Compound & Space group & System & Method & Result & experiment \\
\hline
SbTeI & R3m & - & r2SCAN+D4 & formation energy per atom -0.26 eV atom⁻¹ & SbTeI (C2/m): formation enthalpy -55.9 kJ/mol (at 298 K, by electromotive force measurements) \\
CsIO3 & R3m & - & r²SCAN & cell volume per atom 20.6 Å³/atom & volume 20.37 Å³/atom (296 K, diffraction) \\
PaZr & Pnma & - & r²SCAN & formation energy per atom 0.10 eV atom⁻¹ & - \\
NiAs-type TiTe & - & - & r²SCAN & cell volume per atom 21.4 Å³/atom & volume 20.34 Å³/atom (diffraction) \\
Sc$_2$Os$_3$Si (scandium osmium silicide) & P6$_3$/mmc & - & r²SCAN & ρ$_{calc}$ 11.89 g/cm3; decomposition energy (negative if stable) 106 meV/atom; cohesive energy 6.73 eV atom⁻¹; DOS at E$_F$ 0.74 per eV per atom & - \\
NaBr$_2$(ClO$_2$) & C2 & gap: HSE06, wavelength: 589, thickness: 500 & r²SCAN & theoretical Kane energy parameter of the lowest vertical band-to-band transition 1.12 eV & - \\
Hf$_3$TiN$_2$Cl$_4$ & P3m1 & - & r2SCAN+rVV10, for the best-conducting or the mean polarisation & first plasmon energy E$_p$ (best-conducting or mean polarisation) 22.42 eV & - \\
LiLaSb$_2$ (lithium lanthanum antimonide) & P4/nmm & - & PBEsol & electrical resistivity due to phonon scattering at 300 K along the least resistive direction 20.65 micro-ohm cm; ratio of the largest to the smallest principal resistivity 15.90; ρ$_{ph}$(77 K) from Ziman's resistivity formula 5.93 micro-ohm cm; phonon-limited (1/ρ)(dρ/dT) at T = 300 K 0.35 % per K; Drude scattering time τ at 300 K 9.3 fs; Drude plasma frequency ω$_p$ from PBEsol 4.18 eV & - \\
SrTe$_3$ (strontium telluride) & P$\bar{4}$2$_1$m & - & r2SCAN+rVV10 & ρ$_{calc}$ 5.96 g/cm3; decomposition energy (negative if stable) 72 meV/atom; cohesive energy 3.31 eV atom⁻¹ & - \\
PbBiO$_2$Cl & I4mm & - & r2SCAN+rVV10 & cell volume per atom 19.1 Å³/atom & PbBiO2Cl (Cmcm): volume 19.49 Å³/atom (diffraction) \\
TaS3 & P21/m & - & r2SCAN+rVV10 & net spin moment 0.00 μB per atom & - \\
orthorhombic LiMgN & - & - & r2SCAN, averaged at 300 K & mean hole effective mass m$_h$* 1.54 m_0 & - \\